DFT results

Crystal	Space group	System	Method	Volume per atom [Å³/atom]	measured
YSr$_2$SbO$_6$	P2$_1$/c	8 GPa	PBEsol	13.3	-
C$_{16}$H$_4$Cl$_4$Bi$_4$	P$\bar{1}$	-	r2SCAN+D3(BJ)	17.0	-
CsInS2	R-3m	-	LAK	27.9	-
NiAs-type TiTe	P63/mmc	-	PBEsol	20.4	volume = 20.34 Å³/atom (diffraction)
Ni$_3$TiSiGe	P$\bar{6}$m2	4 GPa	vdW-DF2	13.4	-
Zr$_5$Te$_4$	I4/m	under biaxial strain of -0.8% in the (001) plane	PBEsol	24.1	unstrained Zr5Te4 (I4/m): volume = 24.74 Å³/atom (293 K, diffraction)
SnCu$_2$Sr$_2$Se$_5$	C2/m	-	PET-OMat-S (machine-learned potential)	24.2	-
SnPbMg$_2$S$_4$	P2/m	-	PBEsol	21.2	-
InZnPt$_2$Mg$_2$	P$\bar{4}$m2	-	MACE-MPA-0 (machine-learned potential)	20.4	-
Ni$_6$TiSi	P4/mmm	-	HSE06	10.8	-
Zr$_3$TiSSe$_7$	P3m1	-	r2SCAN+D3(BJ)	24.3	-
IrCaNaH$_6$	P4$_2$/mmc	-	MACE-MPA-0 (machine-learned potential)	10.6	-
PbAu$_2$Gd	Fm$\bar{3}$m	-	r2SCAN	22.8	-
PtNbSe$_3$Te	Cm	-	rev-vdW-DF2	23.2	-
MgCd3O4	Cmmm	Imma order	SevenNet-0 (machine-learned potential)	12.8	-
C$_6$H$_4$Br$_2$O$_2$Te	Pc	-	HSE06+D3	15.2	-
Li$_2$RbCsTe$_2$	P4mm	-	PBEsol	32.8	-
AuLa$_2$LiO$_2$Se$_2$	P$\bar{4}$m2	-	HSE06	19.3	-
CuAg$_9$	C2/m	[001] axis strained uniaxially by +2%	EAM (force field)	16.7	-
Y$_5$BSe$_4$	I4/m	-	r2SCAN+D3(BJ)-ATM	23.0	-
Nb3TeI7	P3m1	-	r2SCAN+D3(BJ)	32.1	-
YCo2B2	I4/mmm	-	LDA	11.2	volume = 11.84 Å³/atom (diffraction)
Sn$_2$S$_3$Se	C2/m	-	MACE-MPA-0+D3(BJ) (machine-learned potential)	23.0	-
Al$_4$CuCoW$_2$	R$\bar{3}$m	-	vdW-DF-cx	13.9	-